{"compound": "CSiZr2", "space_group": "Pmc21", "system": "using the Ti2CSi cell parameters", "method": "RPBE", "density of states N(E) averaged over approximately E_F ± 0.2 eV [states/eV per atom]": 0.151}
{"compound": "Sr2PbHfO6", "space_group": "Pmm2", "method": "HSE06@PBE", "theoretical band gap E_g [eV]": 1.8}
{"compound": "Cl2INa", "space_group": "R-3m", "method": "PBE", "atomic volume [A^3/atom]": 32}
{"compound": "S2Se2SnZr", "space_group": "P3m1", "system": "under uniaxial strain of +1% in the [1-100] direction", "method": "PET-MAD-S 1.6+D3(BJ) (machine-learned potential)", "strain energy [meV per atom]": 0.849, "uniaxial tensile stress (negative in compression) [GPa]": 1.105}
{"compound": "NbO4Ta", "space_group": "P21/c", "system": "+3.6% (100) biaxial strain", "method": "r²SCAN", "atomic volume [A^3/atom]": 12}
{"compound": "NbP4Ta3", "space_group": "Pmm2", "method": "SCAN", "density of states N(E) averaged over approximately E_F ± 0.2 eV [states/eV per atom]": 0.164}
{"compound": "Ge2Ni3RuSi2", "space_group": "Pm", "method": "PBEsol", "shortest Ge–neighbor distance in the first coordination shell [Å]": 2.339, "first-shell Ge bond distance (max.) [Å]": 2.712}
{"compound": "InN2Sc", "space_group": "R-3m", "method": "r²SCAN", "remark": "doubtful: it includes the strain energy of another functional's geometry", "enthalpy of formation [eV per atom]": -1.0}
{"compound": "AgF3Li2", "space_group": "I4/mmm", "method": "HSE06@PBE", "theoretical band gap E_g [eV]": 2.9}
{"compound": "CuO2Zn", "space_group": "P-4m2", "system": "+3% (001) biaxial strain", "method": "PBEsol", "density of states N(E) averaged over approximately E_F ± 0.2 eV [states/eV per atom]": 0.602}
{"compound": "GdYO2", "space_group": "R3m", "method": "PBE", "atomic volume [A^3/atom]": 19}
{"compound": "AlAuPd6", "space_group": "P4/mmm", "method": "PBEsol", "atomic volume [A^3/atom]": 15}
{"compound": "AgIn2Sn2", "space_group": "I4/mmm", "system": "under uniaxial strain of +1% in the [110] direction", "method": "LDA", "atomic volume [A^3/atom]": 23}
{"compound": "BaK2MgO8P2", "space_group": "P-3m1", "method": "SevenNet-0+D3(BJ) (machine-learned potential)", "atomic volume [A^3/atom]": 13}
{"compound": "C3CrNbTa", "space_group": "Amm2", "system": "magnetic moments reversed on every other (100) plane", "method": "PBE", "remark": "doubtful: it includes the strain energy of another functional's geometry", "energy referenced to the state obtained from a ferromagnetic (FM) initial guess [meV per Cr atom]": -33.94}
{"compound": "GaInO3", "space_group": "I4/mcm", "method": "PBE", "theoretical direct band gap [eV]": 0.473, "experiment": "GaInO3 (β-Ga2O3 type, C2/m): band gap = 3.3 eV (approximate)"}
{"compound": "GeSi3", "space_group": "C2/m", "method": "HSE06@PBE", "theoretical band gap E_g [eV]": 1.1}
{"compound": "Bi2S3", "system": "2D sheet", "method": "PET-OMat-S (machine-learned potential)", "enthalpy of formation [eV per atom]": -0.3}
{"compound": "MoTa2W2", "space_group": "Fmm2", "system": "under uniaxial strain of -0.8% in the [001] direction", "method": "EAM (force field)", "strain energy [meV per atom]": 0.961, "uniaxial tensile stress (negative in compression) [GPa]": -2.308}
{"compound": "Hf2S3Se3Ti", "space_group": "P3m1", "system": "-2.4% (0001) biaxial strain", "method": "r2SCAN0", "remark": "doubtful: the step to a band edge, which was taken from another method's bands, may not hold here", "theoretical band gap E_g [eV]": 1.2}
{"compound": "GeO4Si", "space_group": "P63", "system": "at 3 GPa", "method": "rigid-ion Morse (force field)", "atomic volume [A^3/atom]": 17}
{"compound": "Br6K2Se", "space_group": "Fm-3m", "system": "at 2 GPa", "method": "r²SCAN", "atomic volume [A^3/atom]": 29, "experiment": "Br6K2Se (Fm-3m) at ambient pressure: volume = 30.91 Å³/atom (diffraction)"}
{"compound": "CuAsCl4", "space_group": "C2/m", "method": "r2SCAN+D3(BJ)-ATM", "remark": "doubtful", "hole effective mass (harmonic mean over directions) [m_e]": 2.410}
{"compound": "Ba3ZrSn2O9", "space_group": "P-3m1", "method": "PBEsol", "enthalpy of formation [eV per atom]": -2.7}
{"compound": "GaIn7", "space_group": "Cmmm", "method": "PBE", "first-shell In bond distance (max.) [Å]": 3.427}
{"compound": "KNCO", "space_group": "R3m", "method": "PBEsol", "enthalpy of formation [eV per atom]": -1.0}
{"compound": "Ba3O9TiZr2", "space_group": "P4/mmm", "system": "uniaxial ε_[110] = +1%, ε_⊥ = 0", "method": "rigid-ion Morse (force field)", "strain energy [meV per atom]": 1.314, "uniaxial tensile stress (negative in compression) [GPa]": 2.939}
{"compound": "CoNiSi4", "space_group": "Fd-3m", "method": "SevenNet-0 (machine-learned potential)", "atomic volume [A^3/atom]": 13}
{"compound": "As4Ga5P", "space_group": "Cm", "system": "using the In5PAs4 cell parameters", "method": "r²SCAN", "mean nearest-neighbour (NN) spacing [Å]": 2.609, "mean bond length between the Ga site and its 4 nearest neighbours [Å]": 2.628}
{"compound": "AlC2Ga2", "space_group": "I4/mmm", "method": "PBEsol", "density of states N(E) averaged over approximately E_F ± 0.2 eV [states/eV per atom]": 0.334}
{"compound": "4H-Ge", "space_group": "P63/mmc", "method": "PET-MAD-S 1.6 (machine-learned potential)", "polycrystalline shear wave velocity [km s⁻¹]": 2.629, "Θ_D (elastic) [K]": 305.4, "experiment": "Ge (Fd-3m): Debye temperature = 374 K (pure); Ge (cubic, Fd-3m): transverse speed of sound = 3.2 km/s"}
{"compound": "LuNbO4", "space_group": "Cmmm", "method": "MACE-MPA-0 (machine-learned potential)", "G_VRH [GPa]": 77.83, "polycrystalline Young's modulus (Hill) [GPa]": 202.8, "Hill-averaged Poisson ratio": 0.303, "polycrystalline longitudinal sound velocity [km s⁻¹]": 6.268, "polycrystalline shear wave velocity [km s⁻¹]": 3.332, "Θ_D (elastic) [K]": 470.2}